TiHf$_2$Se$_4$Te$_2$ (P3m1) / r²SCAN / density of electronic states g(E) within roughly 0.2 eV on either side of the Fermi level: 0.217 states/eV per atom
MgHg$_3$SeTe$_3$ (Pmm2) / PET-MAD-S 1.6+D3(BJ) (machine-learned potential) / K$_0$: 41 GPa
ordered GeS$_{0.75}$Te$_{0.25}$ (C2/m) / r²SCAN / mean Ge-site bond distance (CN = 6): 2.789 Å
PdIn (P6$_3$/mmc) / WC / density of electronic states g(E) within roughly 0.2 eV on either side of the Fermi level: 0.350 states/eV per atom / average electron speed at the Fermi level: 9.284 10⁵ m/s
Au$_2$Cr (P6$_3$/mmc) / r²SCAN (remark: not the ground state) / average volume per atom: 17.3 Å³ per atom
A15 niobium-germanium, uniaxially strained by +0.75% along [110] / r²SCAN+SOC / theoretical band-gap energy: 0.00 eV [expt.: unstrained Nb3Ge (Pm-3n): band gap = 0 eV (a metal, no gap)]
WSTe (R3m), under 1.5 GPa pressure / RS-DDH / theoretical band-gap energy: 0.89 eV
Ga2SSe2 (Imm2) / PET-OMat-S (machine-learned potential) / E$_{form}$: -0.61 eV atom⁻¹
CdLa$_2$Si (Fm$\bar{3}$m) / BLYP (remark: without LO-TO splitting) / highest Γ-point phonon frequency: 168 cm⁻¹
GaCa$_3$O (Pm$\bar{3}$m), under biaxial strain of -1.6% in the (001) plane / r²SCAN (remark: doubtful: the k-mesh, or the interpolation on it, may be too coarse) / energy difference ΔE with respect to the unstrained lattice: 4.000 meV/atom / mean in-plane normal stress in the tension-positive convention: -1.660 GPa
europium disilicide (EuSi$_2$) (P6/mmm) / M06-SX (remark: not the ground state) / theoretical band-gap energy: 0.00 eV
ordered GaP$_{0.2}$Sb$_{0.8}$ (R3m) / HSE06 (remark: doubtful: it includes the strain energy of another functional's geometry) / E$_{form}$: -0.25 eV atom⁻¹
Zn2Cd2SeS3 (P1) / OFR2 / theoretical minimum direct band gap: 1.280 eV
AlGaBP$_3$ (P3m1) / TASK / electron effective mass m*: 0.35 m_0
GaAlTe3 (Cc) / PBEsol / K$_0$: 27 GPa
PbMnTi (P6$_3$/mmc) / PBEsol+SOC (remark: doubtful) / theoretical band-gap energy: 0.00 eV
AgIr$_2$Cd$_3$ (P4/mmm) / LAK / average volume per atom: 18.6 Å³ per atom
IrCrTe (Cmcm) / r²SCAN+D3(BJ) / E$_{form}$: -0.17 eV atom⁻¹
Fe$_4$NiCo$_3$ (Im$\bar{3}$m) / MACE-MPA-0 (machine-learned potential) (remark: without LO-TO splitting) / highest Γ-point phonon frequency: 268 cm⁻¹
ordered Ga$_{0.8}$Al$_{0.2}$As (Imm2) / r²SCAN / theoretical minimum direct band gap: 1.249 eV [expt.: Ga0.8Al0.2As (alloy, F-43m): band gap = 1.76 eV (film, low temperature, -400 mV bias, photocurrent onset)]
Al$_3$RhRu$_3$Mo (Amm2) / r²SCAN (remark: doubtful) / room-temperature resistivity: 27.5 μΩ cm
LiFeO6Cl (P312) / HSE06 / largest single-site spin moment (m$_{max}$): 1.798 μ_B
Mg$_3$SrO$_4$ (Pm$\bar{3}$m) / PBEsol / average volume per atom: 11.9 Å³ per atom
Ti3Au (P4/mmm) / PBEsol / average volume per atom: 16.5 Å³ per atom [expt.: Ti3Au (Pm-3m): volume = 17.83 Å³/atom (diffraction)]
AlBP2 (P-4m2), -1.5% uniaxial strain along [110] / PBEsol+D3(BJ) / average volume per atom: 15.3 Å³ per atom
Zn$_2$NiSi (I4/mmm) / r²SCAN+rVV10 / density of electronic states g(E) within roughly 0.2 eV on either side of the Fermi level: 0.375 states/eV per atom / average electron speed at the Fermi level: 7.015 10⁵ m/s
La$_2$Br$_4$ICl (Amm2) / HISS / theoretical band-gap energy: 3.92 eV
PdKCsH$_2$ (R3m) / PBEsol / electron effective mass m*: 0.77 m_0
La2CuAgPt4Zn4 (P2/m) / PBEsol / K$_0$: 138 GPa
MnW$_3$Hf$_2$ (R$\bar{3}$m) / MACE-MPA-0 (machine-learned potential) / elastic constant C$_{44}$: 79.74 GPa / Poisson's ratio ν$_H$ in the Hill approximation: 0.325 / aggregate compressional wave velocity V$_P$: 4.819 km s⁻¹ / transverse sound velocity v$_t$ of the polycrystalline aggregate: 2.452 km s⁻¹ / elastic Debye temperature θ$_D$: 315.2 K
Cu$_2$Be$_2$Ca$_3$As$_4$ (P$\bar{3}$m1) / HLE17 / theoretical minimum direct band gap: 0.902 eV
BaTiO3 (Amm2), +3% shear strain between [010] and [001] / r²SCAN / lowest zone-centre optic mode frequency (negative when imaginary): -76.17 cm⁻¹ / orientationally averaged electronic relative permittivity ε$_r$,∞: 5.309 / n$_{avg}$ (long-wavelength limit, mean over directions): 2.304 [expt.: unstrained BaTiO3 (P4mm): electronic permittivity = 5.76 (square of refractive index); unstrained BaTiO3 (orthorhombic, Amm2): refractive index = 2.395 (at 589 nm, least principal value)]